| crystal | space group | case | method | remark | result | measured |
|---|---|---|---|---|---|---|
| Mo$_{3}$TlTe$_{3}$ | P6$_{3}$/m, hexagonal | -2.4% [0001] uniaxial strain | PET-MAD-S 1.6 (machine-learned potential) | - | average volume per atom 26.7 Å³ per atom | unstrained Mo3TlTe3 (P63/m): volume 25.20 Å³/atom (diffraction) |
| Zr$_{2}$NbN$_{3}$ | P$\bar{3}$m1, trigonal | +3.6% biaxial strain in (11$\bar{2}$0), no Poisson relaxation | DFT (PBE) | - | mean nearest-neighbour (NN) spacing 2.300 Å; shortest Nb–neighbor distance in the first coordination shell 2.283 Å; maximum distance from Nb to its first-shell neighbors 2.321 Å | - |
| WRuO4 | Pmmm | - | DFT (PBE) | doubtful: the average over energy may be far from the value at the Fermi level itself, and can even change the other way | N(E) within ~0.4 eV of E$_{F}$ 0.500 states/eV per atom | - |
| MgCu$_{2}$ Laves phase | - | under 20 GPa pressure | DFT (PBE) | - | N(E) within ~0.2 eV of E$_{F}$ 0.407 states/eV per atom | - |
| BaSrTiSnO$_{6}$ | Pmmm, orthorhombic | under 7.5 GPa pressure | rigid-ion Morse (force field) | - | average volume per atom 12.5 Å³ per atom | - |
| Mg3Cu5O8 | Pm | - | DFT (PBEsol) | - | N(E) within ~0.4 eV of E$_{F}$ 0.805 states/eV per atom; spin polarization ratio near the Fermi energy -20.49 %; maximum spin magnetic moment on a single atom 0.377 μB | - |
| cubic BaTiO$_{3}$ | Pm$\bar{3}$m, cubic | -1.5% (001) biaxial strain | r2SCAN meta-GGA | - | electron effective mass 0.60 m0 | unstrained BaTiO3 (P4mm): electron mass 6.5 m_e |
| In$_{2}$B$_{4}$N$_{5}$As | P3m1, trigonal | - | DFT-LDA | doubtful: it includes the strain energy of another functional's geometry | E$_{form}$ -0.47 eV/atom | - |
| CaMgZn$_{4}$As$_{4}$ | P2/m, monoclinic | -2.4% (001) biaxial strain | HSE06 hybrid DFT | - | calculated band gap 0.48 eV | - |
| GaVO$_{4}$ | Pmc2$_{1}$, orthorhombic | -1% (001) biaxial strain | DFT (PBE) | - | average volume per atom 11.4 Å³ per atom | - |
| Si$_{3}$As$_{3}$N | P6$_{3}$/m, hexagonal | -1.5% (0001) biaxial strain | HSE06@PBE | - | calculated minimum direct band gap 1.757 eV | - |
| TiNb$_{2}$CN$_{2}$ | P$\bar{3}$m1, trigonal | - | r²SCAN+rVV10 | - | N(E) within ~0.2 eV of E$_{F}$ 0.405 states/eV per atom | - |
| MgCrO2 | R-3m | - | DFT (PBEsol) | not the ground state; without LO-TO splitting | highest-frequency Γ mode without LO–TO splitting 528 cm^-1 | - |
| RuGe2 | Cmce | +2% biaxial strain in the (001) plane | BLYP | - | average volume per atom 18.0 Å³ per atom | - |
| WS$_{2}$ | P6$_{3}$/mmc, hexagonal | -1.2% (0001) biaxial strain | PBE+D3(BJ) | - | lattice parameter along the a axis 3.116 Å; unit-cell edge length c 12.18 Å; density ρ 8.042 g/cc; mean nearest-neighbour (NN) spacing 2.400 Å; shortest W–neighbor distance in the first coordination shell 2.400 Å; maximum distance from W to its first-shell neighbors 2.400 Å | unstrained WS2 (hexagonal, P63/mmc): density 7.5 g/cm³ (298 K); unstrained WS2 (tungstenite, P63/mmc): a = 3.154, c = 12.362 Å |
| SnGeSi$_{4}$ | Cm, monoclinic | +2.4% [100] uniaxial strain | MACE-MPA-0 (machine-learned potential) | - | E(ε) − E(0) 4.316 meV/atom; tension-positive uniaxial stress 2.317 GPa | - |
| HfZr$_{2}$TiN$_{4}$ | Pmm2, orthorhombic | +0.75% [100] uniaxial strain | PET-MAD-S 1.6 (machine-learned potential) | - | E(ε) − E(0) 0.592 meV/atom; tension-positive uniaxial stress 2.209 GPa | - |
| Zn$_{2}$SSe | P$\bar{4}$m2, tetragonal | P$\bar{4}$m2 ordering, 67% unlike pairs | DFT (PBEsol) | - | total energy minus that of the P$\bar{4}$m2 configuration in which 33% of pairs are unlike 1.422 meV/atom | - |
| CoCu | P$\bar{6}$m2, hexagonal | -2.4% (11$\bar{2}$0) biaxial strain | PW91 | - | net spin moment 0.80 μ_B/atom | - |
| NaAgB$_{2}$C$_{2}$ | P$\bar{3}$m1, trigonal | fixed CuAgB$_{2}$C$_{2}$ cell | DFT (PBEsol) | - | calculated band gap 0.00 eV | - |
| BaSrZr$_{2}$O$_{6}$ | P4/mmm, tetragonal | - | RPBE+U | doubtful | orientationally averaged effective hole mass (harmonic average) 1.239 m0 | - |
| cubic LaAlO$_{3}$ | - | -1% [001] uniaxial strain | PET-OMat-S (machine-learned potential) | - | E(ε) − E(0) 0.925 meV/atom; tension-positive uniaxial stress -2.683 GPa | - |
| ordered Ba0.5Sr0.5HfO3 | P4/mmm | - | DFT (PBE) | - | calculated minimum direct band gap 3.932 eV | - |
| GeSi2N4 | Pm | at 4.5 GPa | HSE06@PBE | - | calculated band gap 5.44 eV | - |